Computed values

DFT (r2SCAN) gives MnAlSi (space group I4mm, tetragonal) (remark: doubtful) a mean electron effective mass of 1.03 m_e.
DFT (PBEsol) gives Hf6NiPd5Ga6 (space group P-6) (close pair) a density of states within about 0.4 eV of the Fermi level of 0.432 states/eV per atom and an interaction energy of the pair (negative for attraction) of -0.066 eV.
MS1 gives the LuCuO₂ (112̄0) surface (space group R3̄m, rhombohedral) (6.8 Å film) (remark: doubtful: it includes the strain energy of another functional's geometry) a surface energy of 1.01 J/m2.
HISS predicts that the VW₄Si₃ (101) surface (space group I4/mcm, tetragonal) (10.7 Å film) has a work function of 4.53 eV.
optB88-vdW predicts that the Bi_{La} defect in a sheet of LaFI₂ (1 in 9) has an electron affinity of 3.93 eV.
DFT (PBEsol) gives the Nb_{Sc} defect in LaSc₂Ga₂ (space group I4/mmm, tetragonal) (1 in 10) a density of states within about 0.4 eV of the Fermi level of 1.022 states/eV per atom.
SevenNet-0 (machine-learned potential) gives ordered In₀.₅Ga₀.₅BAs₂ (space group P1, triclinic) an elastic Debye temperature of 267.4 K.
DFT (PBEsol) gives Cu4Cd2HfSnS8 (space group Amm2) (remark: doubtful: it relaxed to a cell whose proportions differ from the given one's by over 8%) a volume of 20.6 Å³/atom.
DFT (PBEsol) gives ordered Sn₀.₂Ge₀.₈S₀.₈Te₀.₂ (space group R3m, rhombohedral) (remark: doubtful: the gap is so narrow that the bands may be inverted) a mean electron effective mass of 0.11 m_e.
TASK predicts that a freestanding sheet of ThNI (space group P4/nmm, tetragonal) (3 layers) has an ionization energy of 6.17 eV.
DFT (r2SCAN) gives the V_{Ca} (q = 0) defect in CaNbPd₆ (space group P4/mmm, tetragonal) (32-atom cell, from the pure elements) (remark: doubtful) a formation energy of 3.58 eV.
hybrid DFT (HSE06) gives MgY₂F₈ (space group C2/m, monoclinic) a lattice constant a of 9.394 Å, a lattice constant b of 7.022 Å, a lattice constant c of 4.593 Å, a density of 4.097 g/cm³, a mean distance to the nearest neighbour of 2.045 Å and a β of the conventional cell of 108.6 °.
BLYP predicts that PbHfO3 (space group R-3) has a theoretical smallest direct gap of 3.775 eV. In experiments on PbHfO3 (perovskite, Pbam), the band gap is 3.4 eV (optical measurement).
hybrid DFT (HSE06) gives InSn₃Bi (space group P2₁/m, monoclinic) a density of states within about 0.2 eV of the Fermi level of 0.464 states/eV per atom.
PET-OMAD-S (machine-learned potential) predicts that MgIn₈ (space group I4/mmm, tetragonal) (remark: doubtful: it relaxed to a cell whose proportions differ from the given one's by over 8%; without LO-TO splitting) has a highest zone-center phonon frequency of 148 cm-1.
DFT (PBEsol) predicts that the V_{In} (q = 0) defect in ZrIn₆ (space group Fm3̄m, cubic) (28-atom cell) has a density of states within about 0.4 eV of the Fermi level of 0.498 states/eV per atom.
DFT (r2SCAN) gives the Si_{Ge} defect in CuIrGeS₄ (space group Imma, orthorhombic) (1 in 4) a substitution energy of -0.86 eV.
DFT (PBEsol) gives the V_{N} (q = 0) defect (next to 3 In and 1 Sc) in ScIn₄AlN₆ (space group C2, monoclinic) (36-atom cell) (remark: doubtful: the moment doesn't fit the electron count, so bands are partly filled on this k-mesh) a net spin moment of the cell of 0.555 μB and a largest spin moment on one atom of 0.038 μB.
r2SCAN+D3(BJ) gives AsS (space group C2/m, monoclinic) (remark: doubtful: it relaxed to a cell whose proportions differ from the given one's by over 8%) a shear modulus (Hill average) of 14.05 GPa, a Young's modulus (Hill average) of 34.70 GPa and a Poisson's ratio (Hill average) of 0.235.
DFT (r2SCAN) gives the CaPd₂GeSi (100) surface (space group I4mm, tetragonal) (6.3 Å film) (remark: doubtful) a density of states within about 0.2 eV of the Fermi level of 0.613 states/eV per atom.
DFT (r2SCAN) gives the Cᵢ (q = 0) defect in AuSn₃Te₄ (space group R3m, rhombohedral) (32-atom cell) a largest shift of a host atom of 1.921 Å.
DFT (r2SCAN) predicts that the Cu_{Si} defect in CaF2-type NiSi₂ (1 in 32) (remark: doubtful) has a density of states within about 0.4 eV of the Fermi level of 0.254 states/eV per atom.
hybrid DFT (HSE06) predicts that CrAl (space group Fd3̄m, cubic) has a theoretical widest gap near the Fermi level of 0.225 eV, a theoretical gap between filled and empty levels of 0.225 eV and a largest spin moment on one atom of 3.348 μB.
rVV10 gives Ag₂MoBr₆ (space group R3̄, rhombohedral) a net magnetic moment of 0.22 μB/atom.
hybrid DFT (HSE06) gives the (100) surface of NaBGeO4 (space group I-4) (4.8 Å film) an electron affinity of 0.97 eV.
GAM gives Pd₆CuZn₂ (space group Fmmm, orthorhombic) a density of states within about 0.4 eV of the Fermi level of 0.556 states/eV per atom.
SevenNet-0 (machine-learned potential) gives BaSeP₂O₈ (space group C2/m, monoclinic) a bulk modulus of 58 GPa.
TPSS predicts that the Al₃PAs₂ (010) surface (space group Imm2, orthorhombic) (11.9 Å film) has a surface energy of 0.74 J/m2.
TM gives the Srᵢ (q = 0) defect in Sr₄PtPd₅P₆ (space group Immm, orthorhombic) (32-atom cell) a density of states within about 0.4 eV of the Fermi level of 0.349 states/eV per atom.
DFT (PBEsol) predicts that La2Hf2O5Se2 (space group I4/mmm) has a lowest optical phonon at the zone centre (negative if imaginary) of 43.90 cm⁻¹.
DFT (PBEsol) gives a neutral O interstitial in NbPd14Al (space group P4/mmm) (32-atom cell) a density of states within about 0.4 eV of the Fermi level of 0.967 states/eV per atom.
vdW-DF3-opt2 predicts that the ordered Zr₀.₅Ti₀.₅Si₀.₅Ge₀.₅ (010) surface (space group Pm, monoclinic) (12.9 Å film) has a work function of 3.99 eV.